[r2SCAN+D4] P4S3 in Pnma: calculated band gap = 2.62 eV
[r2SCAN] B4ScTa in Pmmm, No. 47: formation energy = -0.94 eV/atom
[r2SCAN+rVV10] Li3PS4 in Pmn21: volume = 19.3 Å³/atom
[r2SCAN+U] LiV2F7 in C2/c: density = 3.58 g/cm³, energy above competing phases = 5 meV/atom
[PBE] Fe2Ge2La in I4/mmm, No. 139: density = 7.44 g/cm³, energy above competing phases = -5 meV/atom, cohesive energy = 4.75 eV/atom, states at Fermi level = 0.73 per eV per atom
[r2SCAN] Fe3Ni9P7V2 in P-6, No. 174 (remark: the magnetic order is undecided): magnetic moment = 0.19 μB/atom
[r2SCAN] CuGeLi in Cmcm, No. 63: magnetic moment = 0.00 μB/atom
[HSE06] monoclinic CsSnCl3 in P21/c: calculated band gap = 3.61 eV [observed: optical gap = 3.33 eV (at room temperature, by UV-visible absorption spectroscopy, on a powder)]
[r2SCAN] AsO4Sb in P2_1/c, No. 14: density = 5.09 g/cm³, energy above competing phases = 81 meV/atom, cohesive energy = 4.07 eV/atom
[r2SCAN+rVV10] RbGa2NbO6 in P6322: calculated band gap = 3.51 eV
[PBE] MoSi2-type FeAl2 in I4/mmm: shear modulus = 113 GPa, Young's modulus = 271 GPa
[HSE06] LuYBr6 in Amm2: calculated least direct gap = 3.97 eV